First-principles data

fcc aluminum was studied in BEEF-vdW, where its V/N equals 16.3 A^3/atom. Experimentally, Al (Fm-3m) has a volume of 16.60 Å³/atom (diffraction).
Within GW (G₀W₀@PBE), magnesium iron hydride (Mg2FeH6) in Fm-3m, no. 225 is found to have a computed direct band gap of 2.949 eV.
Sr4MgTe5 in R-3m was studied in r²SCAN, where its V/N equals 35.3 A^3/atom.
NiAgC4N4 in Cmcm, no. 63 was studied in r2SCAN+D3(BJ), where its V/N equals 16.0 A^3/atom.
Within GGA-PBEsol, V4InGa in C2/m, no. 12 is found to have a density of states N(E) averaged over approximately E_F ± 0.2 eV of 0.810 states/eV per atom, a VRH shear modulus G of 90.81 GPa, a Hill Young's modulus E_H of 228.6 GPa, a Hill-averaged Poisson ratio of 0.259, a polycrystalline longitudinal elastic wave velocity v_l of 6.139 km/s and a polycrystalline transverse sound velocity of 3.503 km/s.
Within r2SCAN+D3(BJ), KGeO6I in P312, no. 149 is found to have a static relative permittivity of 6.8.
Zr2Cd in P6_3/mmc, no. 194 was studied in r²SCAN, where its computed E_g equals 0.00 eV.
Within HSE, RhAs in P63/mmc is found to have a density of states N(E) averaged over approximately E_F ± 0.2 eV of 0.440 states/eV per atom and an average band velocity magnitude at E_F of 7.703 10⁵ m/s.
Na2SnZrS4 in P2/m, no. 10 was studied in GGA-PBEsol, where its E_f equals -1.23 eV atom⁻¹.
Within GGA-PBEsol, Rb2AuCuSe2 in C2/m is found to have a polycrystalline transverse sound velocity of 1.188 km/s and a Θ_D (elastic) of 122.9 K.
LaIrPt in P-6m2, no. 187 was studied in PET-OMat-S (machine-learned potential) (remark: without LO-TO splitting), where its top zone-centre optical mode equals 190 1/cm.
Within GGA-PBEsol, La2PtRhP2 in P-6m2, no. 187 is found to have a stiffness matrix element C33 of 161.2 GPa, a stiffness matrix element C44 of 42.88 GPa, a direction-averaged ω_p of 3.309 eV, an ab-plane unscreened plasma frequency of 4.011 eV, an ω_p ∥ c of 0.821 eV and an orientationally averaged ρλ figure of merit of 25.82 10⁻¹⁶ Ω m².